r²SCAN+D3(BJ) gives β-bismuth monoiodide (C2/m, No. 12) a unit cell dimension a of 14.83 Å, a lattice constant b of 4.374 Å, a lattice parameter c of 10.62 Å, a density ρ of 6.822 g/cm3, an average distance from each atom to its closest neighbor of 3.081 Å and an interaxial angle β in the conventional cell of 108.4 deg. In experiments on BiI (C2/m), a = 14.386, b = 4.43, c = 10.493 Å (on the paper's own axes). N12 predicts that Ca2Pd4As3Sb (P-4m2) has an atomic volume of 19.2 Å^3/atom. HSE03 gives chalcopyrite BeCN2 an atomic volume of 6.0 Å^3/atom. LDA predicts that Cu2HgSnSSe3 (Amm2, No. 38) (remark: doubtful: it includes the strain energy of another functional's geometry) has a total energy with respect to the Cm-ordered phase of 44.37 meV/atom.